Sr3MgO (Pm-3m) by HSE (remark: doubtful: it includes the strain energy of another functional's geometry) → formation energy per atom -1.1 eV per atom
KAuH3 (I4/mmm) by HSE → formation energy per atom -0.2 eV per atom
Ca2AgAuO4 (C2/m) by MACE-MPA-0 (machine-learned potential) → formation energy per atom -1.7 eV per atom
Ni2Ga2Pb (P-3m1) by DFT-LDA → formation energy per atom -0.1 eV per atom
ilmenite magnesium titanate by MS0 → formation energy per atom -3.2 eV per atom [experiment: formation enthalpy = -1570 kJ/mol (298 K, Kubaschewski's thermochemical tables)]
Mo2IrNi (Pmmm) by vdW-DF → formation energy per atom -0.1 eV per atom
BaAuIn5 (P4/mmm) by MACE-MPA-0 (machine-learned potential) → formation energy per atom -0.3 eV per atom
Tl2Au2Se3S (Amm2) by r²SCAN → formation energy per atom -0.3 eV per atom